Calculated properties

Task: estimate the GGA-PBE result for RuZrSr₂O₆ in #87 (remark: doubtful: it includes the strain energy of another functional's geometry).
Answer: formation energy from the elements -2.5 eV/atom

Q: What does GGA-PBEsol give for ordered Cd₀.₅Zn₀.₅O in #156?
A: The a is 3.376 Å and the lattice parameter c is 16.87 Å.

Q: What does PBE+D3(BJ) give for a sheet of Mo2S3Se in C2/m (2 layers)?
A: The cleaving energy is 0.6 J/m^2.

Task: estimate the PET-OMAD-S (machine-learned potential) result for Ga₃As₂Sb in #44.
Answer: V/N 25 Å³/atom

Q: What does r2SCAN+SOC give for a (110)-oriented α-WB surface in #141 (6.6 Å slab) (remark: doubtful: it includes the strain energy of another functional's geometry)?
A: The surface formation energy is 2.3 J/m^2.

Task: estimate the PBEsol+D3(BJ) result for a neutral F vacancy in L-SbOF in Pnma (24-atom cell, from the pure elements) (remark: doubtful: it includes the strain energy of another functional's geometry).
Answer: ΔEf 4.5 eV

Q: What does MACE-MPA-0+D3(BJ) (machine-learned potential) give for Ge₂HfSiN₄O₂ in #1?
A: The Voigt–Reuss–Hill shear modulus is 41.73 GPa, the E_VRH is 103.0 GPa, the maximum phonon frequency at Γ (simulation cell) is 861.1 cm^-1, the ν_VRH is 0.234, the longitudinal sound speed in the polycrystalline material is 4.864 km/s and the isotropic aggregate VS is 2.865 km/s.

Q: What does PBE+D3(BJ) give for a neutral Sb vacancy (V_Sb) (next to 3 Se and 3 Te) in BiSbSeTe₂ in #8 (cell size N_atoms = 30) (remark: doubtful: the moment doesn't fit the electron count, so bands are partly filled on this k-mesh)?
A: The net spin magnetisation per cell is 0.771 Bohr magnetons and the largest atomic spin magnetic moment is 0.050 Bohr magnetons.

Task: estimate the GGA-PBE result for NbV₂Te₆ in #12.
Answer: near-Fermi-level density of states (DOS, window half-width ≈ 0.4 eV) 0.534 states/eV per atom

Task: estimate the SCAN result for a neutral Hf vacancy in HfZrO4 in P-4m2 (24-atom cell).
Answer: net spin magnetisation per cell 4 Bohr magnetons and largest atomic spin magnetic moment 0.666 Bohr magnetons

Task: estimate the GGA-PBEsol result for B substituting for Si in stishovite (SiO2) in P42/mnm (1 in 8).
Answer: calculated largest eigenvalue gap in the neighborhood of the Fermi level 5.014 eV and calculated E_LUMO − E_HOMO 0.000 eV
Measurements on undoped SiO2 (P42/mnm) find an optical gap of 8.75 eV (single crystal, 290 K, optical absorption threshold).

Q: What does rev-vdW-DF2 give for Pb₃SnO₄ in #107?
A: The orientationally averaged effective hole mass (harmonic average) is 2.899 m0.

Task: estimate the GGA-PBEsol result for a (11-20)-oriented MgGeN₂ surface in #156 (8.0 Å slab).
Answer: average nearest-neighbor distance ⟨dNN⟩ 1.867 Å, slab thickness between the outermost nuclei 6.917 Å and minimum distance between any two atoms 1.747 Å

Task: estimate the GGA-PBE result for Si3Ge3N8 in R-3m.
Answer: orientationally averaged effective hole mass (harmonic average) 0.652 m0, Voigt–Reuss–Hill shear modulus 200.8 GPa, E_VRH 476.7 GPa, maximum phonon frequency at Γ (simulation cell) 855.0 cm^-1 and E_mix (ref. Ge₃N₄ and Si₃N₄, both Fd-3m) 80.09 meV/atom

Q: What does PBE+D3(BJ) give for HgCd₂Cl₆ in #12?
A: The formation energy from the elements is -1.0 eV/atom.

Q: What does r²SCAN give for NbTa₂N₅ in #36 (remark: doubtful: it includes the strain energy of another functional's geometry)?
A: The E_mix (ref. Ta₃N₅ and Nb₃N₅, both Cmcm) is -0.760 meV/atom.

Task: estimate the GGA-PBEsol result for a (100)-oriented Sr₂Li₂CTe surface in #31 (4.1 Å slab) (remark: doubtful: the gap is so narrow that the bands may be crossed or inverted).
Answer: calculated direct gap Eg,dir 0.110 eV

Task: estimate the GGA-PBEsol result for a neutral Te vacancy (site 4 of 4) in PtPdTe2Se2 in P3m1 (36-atom cell).
Answer: mean radial displacement of the defect's first coordination shell (positive outward) -0.036 Å and largest atomic shift in the host crystal 0.172 Å

Task: estimate the GGA-PBEsol result for In substituting for Si (6-fold site) in IrPtSi2 in P21/m (1 in 16).
Answer: a 5.460 Å, lattice parameter b 3.534 Å, lattice parameter c 6.115 Å, mean dopant–neighbour distance over the 6 closest atoms 2.651 Å and relative change in volume per atom 1.760 %

Q: What does GGA-PBEsol give for a (10-10)-oriented MoN surface in #194 (4.9 Å slab)?
A: The surface formation energy is 2.2 J/m^2.

Q: What does r²SCAN give for a (001)-oriented Pt2Mo-type Ni₂V surface (3.8 Å slab)?
A: The vacuum work function is 5.0 eV.

Q: What does SevenNet-l3i5 (machine-learned potential) give for a (100)-oriented AlGaInN₃ surface in #4 (4.9 Å slab)?
A: The surface formation energy is 1.4 J/m^2.

Task: estimate the GGA-PBEsol result for LuReNiAl in F-43m.
Answer: near-Fermi-level density of states (DOS, window half-width ≈ 0.2 eV) 0.803 states/eV per atom and mean magnitude of the group velocity on the Fermi surface 3.963 10⁵ m/s

Task: estimate the GGA-PBEsol result for a Sn dopant on a Ga site (Sn_Ga) in GaInNSb in #156 (25% Sn-doped).
Answer: a 3.926 Å, lattice parameter c 6.679 Å, mean distance between the dopant and the closest atom 2.122 Å and relative change in volume per atom 4.074 %